TaK12O6 in R-3; r²SCAN; compression modulus: 4 GPa
Y2Ge3 in Fmmm; r²SCAN; compression modulus: 76 GPa
Sc8O in P-3m1; r²SCAN; compression modulus: 68 GPa
InCdPSe in R3m; r²SCAN; compression modulus: 59 GPa
SnIn5Sb3Te in P1; r²SCAN+rVV10; compression modulus: 43 GPa
Sc2CF2 in C2/m; r²SCAN; compression modulus: 84 GPa
WAlO4 in Cmmm; r²SCAN+U; compression modulus: 249 GPa
Ga2Cd3Si2As2P2S4 in Pc; r²SCAN; compression modulus: 49 GPa
Cu3GeTa2NbO11 in C2/c; r²SCAN; compression modulus: 218 GPa
V2FeO6 in P21/c; r²SCAN+U; compression modulus: 44 GPa
Cu2O in P6422; r²SCAN; compression modulus: 106 GPa; vs lab value: Cu2O (cubic cuprite-type, Pn-3m): bulk modulus 114.4 GPa
InMg2SbTe2 in Pmn21; r²SCAN+rVV10; compression modulus: 40 GPa